Computed values

| Crystal | Space group | Case | Functional | Remark | Result | lab value |
|---|---|---|---|---|---|---|
| KSrCO3F | P-6m2 | on the lattice of KCaCO3F | r2SCAN | - | mean distance to the nearest neighbour 1.772 Å; mean distance from the Sr site to its 2 nearest neighbours 2.234 Å | - |
| Ga2Al2N3Sb | #6 | - | PBEsol | - | density 4.821 g/cm³; mean distance to the nearest neighbour 1.973 Å; lattice constant a 5.176 Å; lattice constant b 3.250 Å; lattice constant c 7.317 Å; β of the conventional cell 91.61 ° | - |
| Rb4SnS4 | P-43m | - | LDA | - | lowest optical phonon at the zone centre (negative if imaginary) 36.56 cm⁻¹ | - |
| ordered ThSbSe0.5S0.5 | #11 | at a pressure of 3 GPa | r2SCAN | - | density of states within about 0.4 eV of the Fermi level 0.505 states/eV per atom | - |
| ordered Sn0.25Ge0.75 | #156 | - | HSE06 | doubtful: the k-points may have missed a band edge, or a crossing of bands | theoretical smallest direct gap 0.397 eV | - |
| cesium silver indium chloride double perovskite | - | +4.5% equibiaxial strain in (001) | PBE | - | hole mass (harmonic mean over directions) 0.928 m_e; energy relative to the unstrained cell 6.558 meV/atom; mean in-plane stress, positive in tension 0.657 GPa | - |
| HfVMo2N4 | #25 | - | SevenNet-0 (machine-learned potential) | - | lowest optical phonon at the zone centre (negative if imaginary) -111.0 cm⁻¹ | - |
| CuBiS2 | #166 | - | r2SCAN | - | volume 20 Å³ per atom | CuBiS2 (Pnma): volume 21.85 Å³/atom (diffraction) |
| CaZnBiF | #129 | - | optB88-vdW | - | theoretical band gap 0.3 eV | - |
| InGa4AlP6 | #146 | +2% equibiaxial strain in (0001), other strain components zero | PBEsol | - | energy relative to the unstrained cell 9.984 meV/atom; mean in-plane stress, positive in tension 3.669 GPa | - |
| Ta4Mo2RuCo | #166 | +2% equibiaxial strain in (0001) | r2SCAN | - | net moment 0.2 μB per atom | - |
| Zr2NbO6 | P-3m1 | +3% biaxial strain in the (0001) plane | PBE | doubtful | energy relative to the unstrained cell 14.88 meV/atom | - |
| Cu3Au-type La3In | - | -1% equibiaxial strain in (110) | MACE-MPA-0 (machine-learned potential) | - | energy relative to the unstrained cell 1.600 meV/atom; mean in-plane stress, positive in tension -0.794 GPa | - |
| ordered AlP0.5As0.5 | #115 | applied [100]–[001] shear of +5.4% | LDA | - | lowest optical phonon at the zone centre (negative if imaginary) 118.7 cm⁻¹ | - |
| MoRu2Al | #225 | at a pressure of 9 GPa | revPBE | - | volume 14 Å³ per atom | - |
| 2H-tungsten diselenide | #194 | - | PBE+D3(BJ) | without LO-TO splitting | top optical phonon 305 cm⁻¹ | highest zone-centre phonon 310 cm⁻¹ (resonant Raman scattering) |
| AlB3N4 | Amm2 | at 1 GPa | GFN1-xTB (tight binding) | doubtful: it relaxed to a cell whose proportions differ from the given one's by over 8% | mean electron mass 1.24 electron masses | - |
| In6S2Se3Te4 | #8 | - | PET-OMat-S+D3(BJ) (machine-learned potential) | - | lowest optical phonon at the zone centre (negative if imaginary) 26.92 cm⁻¹ | - |
| Ti2Au3In3 | #38 | at a pressure of 1.5 GPa | PBEsol | - | lattice constant a 4.708 Å; lattice constant b 6.079 Å; lattice constant c 10.10 Å; density 11.85 g/cm³; mean distance to the nearest neighbour 2.836 Å; shortest distance from In to its first shell of neighbours 2.863 Å | - |
| Cd2SeTe | R3m | -3.6% biaxial strain in the (0001) plane | PBEsol | - | lattice constant a 4.290 Å; lattice constant c 22.51 Å; density 5.991 g/cm³; mean distance to the nearest neighbour 2.653 Å; shortest distance from Cd to its first shell of neighbours 2.614 Å; longest distance from Cd to its first shell of neighbours 2.793 Å | - |
| Li2PdO2 | #71 | +3% equibiaxial strain in (100), other strain components zero | PBE | - | static permittivity 13 | - |
| ordered InP0.25As0.5Sb0.25 | #6 | under uniaxial strain of -3% in the [010] direction | mBJ | - | theoretical smallest direct gap 0.365 eV | - |
| BiInS2Te | Imm2 | - | PBEsol | - | hole mass (harmonic mean over directions) 1.327 m_e | - |
| SrCdDySbO6 | #216 | - | PBE | - | density of states within about 0.2 eV of the Fermi level 0.547 states/eV per atom; spin polarisation near the Fermi level -91.28 %; largest spin moment on one atom 4.953 μB | - |
| AlB2As3 | #164 | at a pressure of 4.5 GPa | PBE+D3(BJ) | - | density of states within about 0.4 eV of the Fermi level 0.334 states/eV per atom | - |
| InAlNSb | #156 | - | PBEsol | - | volume 21 Å³ per atom | - |
| KInSTe | #25 | - | revPBE | - | energy of formation -0.8 eV per atom | - |
| Ni3AgIn6 | P3m1 | -2.4% biaxial strain in the (11-20) plane | PBEsol | doubtful | energy relative to the unstrained cell 13.12 meV/atom | - |
| MgBe2N2 | #164 | - | GW (G0W0@PBE) | - | theoretical smallest direct gap 6.834 eV | - |
| HfNbCN | P4/mmm | - | PET-OMAD-S (machine-learned potential) | - | elastic constant C44 120.2 GPa; Poisson's ratio (Hill average) 0.256; longitudinal speed of sound in a polycrystal 6.554 km/s; transverse speed of sound in a polycrystal 3.754 km/s; elastic Debye temperature 553.4 K | - |
| B1 titanium monocarbide | - | - | WC | - | volume 10 Å³ per atom | volume 10.13 Å³/atom (diffraction) |
| Na3PSe4 | I-43m | on the lattice of Na3SbSe4 | PBEsol | - | birefringence (extraordinary less ordinary index) 0.000 | - |